Simulation summary

We ran MACE-MPA-0 (machine-learned potential) on indium monobismuthide (No. 216) and found that its shear modulus (Hill average) is 12.50 GPa, its Young's modulus (Hill average) is 33.31 GPa, its energy relative to the P4/nmm structure is 35.95 meV/atom, its Poisson's ratio (Hill average) is 0.333, its longitudinal speed of sound in a polycrystal is 2.697 km/s and its transverse speed of sound in a polycrystal is 1.350 km/s.
We ran GGA-PBEsol on VAlO3 (No. 155) and found that its lattice constant a is 4.919 Å, its lattice constant c is 13.20 Å, its density is 4.538 g/cm³ and its mean distance to the nearest neighbour is 1.915 Å.
When Cd6SeS2Te3 (No. 157) is calculated with PET-OMat-S (machine-learned potential) (remark: without LO-TO splitting), the highest zone-center phonon frequency is 245 cm⁻¹.
We ran LDA on MgFeO3 (No. 148) (+2% uniaxial deformation along [0001], cell otherwise fixed) and found that its net magnetic moment is 0.4 μB per atom.
We ran GFN1-xTB (tight binding) on WMo3Se8 (No. 25) (under biaxial strain of +0.75% in the (010) plane) (remark: doubtful: it relaxed to a cell whose proportions differ from the given one's by over 8%) and found that its mean electron effective mass is 1.03 electron masses.
We ran GGA-PBE on cubic strontium tin oxide (No. 221) and found that its volume is 14 Å³ per atom. In experiments on SrSnO3 (Pnma), the volume is 13.07 Å³/atom (diffraction).
When bismuth orthotantalate (No. 65) is calculated with GGA-PBE, the formation energy is -2.1 eV per atom.
We ran HSE06 on BaO (P4/nmm) (on the lattice of PbO) and found that its calculated band gap is 3.6 eV. Experiment gives unstrained BaO (rocksalt, Fm-3m) a band gap of 4.0 eV.
When MgCdZn2Si2O8 (C2) (-1.5% biaxial strain in the (010) plane, other dimensions held) is calculated with r²SCAN, the mean distance to the nearest neighbour is 1.732 Å, the shortest distance from Cd to its first shell of neighbours is 2.118 Å and the longest distance from Cd to its first shell of neighbours is 2.131 Å.
We ran rev-vdW-DF2 on sulfur diiodide (No. 136) and found that its hole mass (harmonic mean over directions) is 0.674 m_e.
When Mn3Fe3SnGe (P-6m2) is calculated with GGA-PBEsol, the net magnetic moment is 1.3 μB per atom.
We ran GGA-PBEsol on NbTi3Si4 (No. 47) (under biaxial strain of -1.2% in the (001) plane) and found that its density of states within about 0.2 eV of the Fermi level is 0.551 states/eV per atom, its energy relative to the unstrained cell is 2.123 meV/atom and its mean in-plane stress, positive in tension is -2.106 GPa.
We ran PBE+rVV10L on Hf3VCN3 (No. 38) and found that its density of states within about 0.2 eV of the Fermi level is 0.363 states/eV per atom, its spin polarisation near the Fermi level is 11.81 % and its largest spin moment on one atom is 0.972 μB.
We ran PET-OMAD-S+D3(BJ) (machine-learned potential) on SnSi7C8 (No. 6) and found that its elastic Debye temperature is 927.6 K.
When Ca2SnPbO6 (Fm-3m) is calculated with r²SCAN (remark: doubtful), the hole mass (harmonic mean over directions) is 1.086 m_e.
When Ge3SiC2 (No. 156) is calculated with LDA, the volume is 15 Å³ per atom.